{"compound": "orthorhombic CsKRb2Br4F4", "space_group": "Amm2, No. 38", "method": "DFT (PBEsol)", "⟨ε∞⟩": 2.883, "long-wavelength refractive index n∞ averaged over polarisation directions": 1.698}
{"compound": "hexagonal La2Ni3Ge", "space_group": "P-6m2, No. 187", "system": "(0001) plane strained biaxially by -1%", "method": "r2SCAN meta-GGA", "lowest q = 0 optical phonon frequency ν_opt (minus sign if imaginary) [1/cm]": 73.52}
{"compound": "uzonite (tetraarsenic pentasulfide)", "method": "HSE06+D3(BJ)", "ΔHf [eV/atom]": -0.22}
{"compound": "tetragonal Sc3AgAl2", "space_group": "P4/mmm, No. 123", "system": "in the unit cell of Sc3CuAl2", "method": "r²SCAN+rVV10", "density of states N(E) averaged over approximately EF ± 0.2 eV [states/eV per atom]": 0.576}
{"compound": "tetragonal RbMgSb", "space_group": "P4/nmm, No. 129", "system": "P = 0.5 GPa", "method": "PET-MAD-S 1.6 (machine-learned potential)", "mean atomic volume [Å³ per atom]": 33.1}
{"compound": "tetragonal Mg2Rh", "space_group": "I4/mcm, No. 140", "method": "r2SCAN meta-GGA", "ab-plane electron-phonon resistivity at 300 K [uOhm cm]": 5.351, "c-axis resistivity due to electron-phonon scattering at 300 K [uOhm cm]": 11.19, "λep": 0.203, "electron mean free path at 300 K [nm]": 19.24}
{"compound": "tetragonal titanium monotelluride", "space_group": "I41md, No. 109", "method": "rev-vdW-DF2", "mean atomic volume [Å³ per atom]": 21.0, "experiment": "TiTe (P63/mmc): volume 20.34 Å³/atom (diffraction)"}
{"compound": "WSi", "space_group": "P213", "method": "WC", "calculated band gap [eV]": 0.00}
{"compound": "monoclinic TaAu4", "space_group": "C2/m, No. 12", "method": "vdW-DF-C09", "density of states N(E) averaged over approximately EF ± 0.4 eV [states/eV per atom]": 0.649}
{"compound": "cubic Pt2CuGa", "space_group": "Fm-3m, No. 225", "method": "HSEsol", "calculated band gap [eV]": 0.00}
{"compound": "orthorhombic VWCN", "space_group": "Pmn21, No. 31", "method": "DFT (PBEsol)", "lowest q = 0 optical phonon frequency ν_opt (minus sign if imaginary) [1/cm]": 174.8}
{"compound": "rhombohedral Sb6O8S", "space_group": "R-3, No. 148", "method": "r2SCAN meta-GGA", "⟨ε∞⟩": 6.496, "long-wavelength refractive index n∞ averaged over polarisation directions": 2.549}